Computed values

wurtzite indium antimonide, started as wurtzite
functional: PBEsol
ΔH$_{f}$: -0.06 eV atom⁻¹
experiment: InSb (F-43m): formation enthalpy -30.5 kJ/mol

B$_{2}$AsSb (space group P-4m2), +3% biaxial strain in the (100) plane, other dimensions held
functional: rev-vdW-DF2
strain energy per atom: 25.09 meV per atom
average of the two in-plane principal stresses (tension taken as positive): 7.866 GPa

SrPb (space group P4/mmm)
functional: SCAN
remark: doubtful: it includes the strain energy of another functional's geometry
ΔE$_{mix}$ vs. Fm-3m Sr and Fm-3m Pb: -736.9 meV per atom

HfTa3C4 (space group Pm-3m)
functional: TPSS
mean density of states in a window of roughly ±0.4 eV centred on E$_{F}$: 0.281 states/eV per atom